First-principles data

When the (001) facet of CsF2 (I4/mmm) (14.2 Å thick film) is calculated with r²SCAN+SOC, the VBM depth below vacuum is 7.4 eV.
We ran r2SCAN on the neutral V_N defect (site 2 of 3) in WMo4N5 (P-6m2) (simulation box of 40 atoms) and found that its average outward relaxation of the first-neighbor shell around the defect is -0.027 Å and its greatest distance moved by any host atom is 0.106 Å.
When the (100) facet of CaMg2Ir (Cmcm) (10.6 Å thick film) is calculated with r²SCAN+SOC (remark: doubtful), the density of electronic states g(E) within roughly 0.2 eV on either side of the Fermi level is 0.490 states/eV per atom.
We ran r²SCAN+D3(BJ) on a sheet of MgCd2Cl6 (C2/m) (2 layers) and found that its VBM depth below vacuum is 8.3 eV.
When fergusonite LaNbO4 (C2/c) is calculated with r2SCAN, the computed largest spacing between adjacent energy levels near the Fermi level is 4.314 eV and the computed HOMO-LUMO energy gap ΔE_HL is 4.314 eV. In the lab, it shows a band gap of 4.35 eV (monoclinic fergusonite, powder, UV-vis diffuse reflectance).
We ran r2SCAN on the (110) facet of MoRu2Al (P4/mmm) (8.4 Å thick film) and found that its density of electronic states g(E) within roughly 0.2 eV on either side of the Fermi level is 0.740 states/eV per atom.
When NaAg2AsO4 (I-42m) is calculated with PBEsol, the computed minimum vertical band gap is 0.464 eV.
We ran PBEsol on the (11-20) facet of Bi2SbTe (R-3m) (11.5 Å thick film) and found that its surface formation energy is 0.3 J m⁻².
We ran rev-vdW-DF2 on a sheet of BiSbSTe2 (Cm) (1 layer) (remark: doubtful) and found that its VBM depth below vacuum is 5.3 eV.
When a neutral Se-on-Sb antisite (site 3 of 4) in a sheet of Bi2Sb4SeTe8 (30-atom cell) is calculated with HISS, the computed largest spacing between adjacent energy levels near the Fermi level is 0.756 eV and the largest single-site spin moment (m_max) is 0.121 μB.
We ran WC on the Fe_Zn defect in zinc monoxide (F-43m) (1/16 substitution) (remark: doubtful: the moment doesn't fit the electron count, so bands are partly filled on this k-mesh) and found that its net magnetic moment of the simulation cell (spin only) is 4.406 μB and its largest single-site spin moment (m_max) is 3.710 μB.
When the (110) facet of MgRuRhSi (F-43m) (6.3 Å thick film) is calculated with LDA, the work function φ is 4.6 eV.
When the neutral Yb_K defect in CsK2YbP2O8 (P-3m1) (simulation box of 28 atoms) is calculated with r2SCAN (remark: 4f levels left out; 4f moments left out), the net magnetic moment of the simulation cell (spin only) is 1 μB and the largest single-site spin moment (m_max) is 0.170 μB.
When a neutral Al vacancy in FeAlF6 (P-31c) (48-atom cell) is calculated with HSE06, the computed largest spacing between adjacent energy levels near the Fermi level is 3.295 eV, the computed HOMO-LUMO energy gap ΔE_HL is 0.076 eV, the net magnetic moment of the simulation cell (spin only) is 27 μB and the largest single-site spin moment (m_max) is 3.853 μB.
When NaCl-type stannous selenide is calculated with HSE06, the computed HOMO-LUMO energy gap ΔE_HL is 0.060 eV.
We ran BEEF-vdW on the neutral V_Sr defect (site 2 of 2) in Sr2IrNi (R3m) (28-site supercell, all Δμ = 0 relative to the elemental phases) (remark: doubtful: it includes the strain energy of another functional's geometry) and found that its E_form is 2.6 eV.
When Rh4Bi3PS4 (R3) is calculated with PBEsol, the effective mass of electrons is 0.68 m₀.
We ran PBEsol on a neutral Al-on-As antisite (site 4 of 5) in Ga2Al2BAs5 (Cm) (30-atom cell, from the pure elements) and found that its E_form is 2.7 eV.
We ran MACE-MPA-0 (machine-learned potential) on the neutral Zr_Ti defect (site 2 of 2) in ZrTiN2 (P-3m1) (48-site supercell, all Δμ = 0 relative to the elemental phases) and found that its E_form is 0.3 eV.
We ran PBEsol on Ca2PdIn8 (P4/mmm) and found that its density of electronic states g(E) within roughly 0.4 eV on either side of the Fermi level is 0.433 states/eV per atom, its Hill-averaged shear modulus G_H is 25.67 GPa, its E_Hill is 66.18 GPa, its elastic tensor component C11 is 84.18 GPa, its elastic tensor component C12 is 32.96 GPa and its elastic tensor component C13 is 38.78 GPa.
We ran r²SCAN+D3(BJ) on In2Bi2Te5 (P-3m1) and found that its cell parameter a is 4.330 Å and its cell length c is 18.00 Å.
When K16BC15 (P2) is calculated with PBEsol, the largest single-site spin moment (m_max) is 0.165 μB.
We ran PET-OMAD-S (machine-learned potential) on the (010) facet of LiCaBi (Pnma) (11.7 Å thick film) and found that its surface formation energy is 0.7 J m⁻².
When the neutral Co_Al defect (next to 8 Al and 4 Co) in Co2Al5 (P63/mmc) (supercell of 28 atoms, under cobalt-rich conditions) is calculated with r2SCAN, the E_form is 0.3 eV.
We ran BEEF-vdW on a (10-11)-oriented film of AlP3 (~10 Å thick, outermost Al replaced by Ga) and found that its VBM depth below vacuum is 4.9 eV.
We ran r²SCAN+SOC on the (001) facet of SrPt2Zn4 (P42/mnm) (10.3 Å thick film) and found that its computed electronic band gap is 0.0 eV.
When LaScPt2Ge2 (P-3m1) is calculated with PET-OMAD-S (machine-learned potential), the E_f is -1.1 eV/atom.
We ran LDA on the Se_Te defect (site 3 of 4) in Mo3VTe8 (P-6m2) (1/24 substitution) (remark: doubtful: the moment doesn't fit the electron count, so bands are partly filled on this k-mesh) and found that its net magnetic moment of the simulation cell (spin only) is 2.751 μB and its largest single-site spin moment (m_max) is 1.167 μB.
We ran r2SCAN on the (11-20) surface of CaZrO3 (R3c) (11.3 Å film) and found that its VBM depth below vacuum is 6.2 eV.
We ran HSE06 on Al substituting for Ga in Ti5IrGa2 (I4/mmm) (25% Al) (remark: doubtful: the cells may differ in a second way, such as a distortion that only some of them made, so their differences needn't come from the stated change) and found that its density of electronic states g(E) within roughly 0.4 eV on either side of the Fermi level is 0.447 states/eV per atom.
When the (010) facet of SrZnSn2 (P21/m) (4.5 Å thick film) is calculated with r2SCAN, the work function φ is 4.1 eV.
When the (010) facet of La2InGe (Amm2) (4.6 Å thick film) is calculated with r2SCAN (remark: doubtful), the density of electronic states g(E) within roughly 0.2 eV on either side of the Fermi level is 1.027 states/eV per atom.